DFT results

Q: What does r²SCAN give for Cu4In3Si4BS16 (P-4)?
A: The magnetization M is 0.0 μB/atom.

Task: estimate the r²SCAN result for ErNi4P2 (P42/mnm).
Answer: theoretical density 8.78 g/cm^3, energy relative to competing phases -1 meV atom⁻¹ and electronic DOS g(E_F) 0.69 per eV per atom

Q: What does r²SCAN give for the (001) facet of tetragonal NdTaO4 (No. 88)?
A: The surface energy γ is 1.0 J/m^2.

Q: What does HSE06 give for monoclinic ordered CsRbBa0.5Sr0.5ThO4 (No. 3)?
A: The calculated minimum direct band gap is 4.51 eV and the calculated E_g (with SOC) is 4.28 eV.

Task: estimate the LDA result for the (001) facet of monoclinic Y4Hf5N10 (No. 10).
Answer: surface energy γ 1.8 J/m^2

Task: estimate the r²SCAN+rVV10 result for hexagonal CsW3Te3 (No. 176).
Answer: magnetization M 0.0 μB/atom

Q: What does HSE06 give for Ba5Ta4O15 (P63mc)?
A: The calculated bandgap is 4.4 eV.
Experimentally, Ba5Ta4O15 (P-3m1) has a band gap of 4.5 eV (powder, diffuse reflectance).

Q: What does r²SCAN give for MgCd2ZnO4 (Imma)?
A: The theoretical density is 6.98 g/cm^3, the energy relative to competing phases is 77 meV atom⁻¹ and the cohesive energy of the solid is 3.79 eV per atom.

Task: estimate the r²SCAN result for monoclinic KZr30Ge8N10Te4 (No. 10).
Answer: formation energy -1.3 eV per atom

Task: estimate the r²SCAN result for monoclinic AgTeO3 (No. 14).
Answer: STH level depth 1.15 eV and self-trapping energy of the hole polaron 0.51 eV

Q: What does HSE06 give for cubic La4Si3O12 (No. 220)?
A: The calculated minimum direct band gap is 6.45 eV.

Q: What does r²SCAN give for NaZr8Al2Bi4N4 (Pm)?
A: The calculated bandgap is 0.0 eV.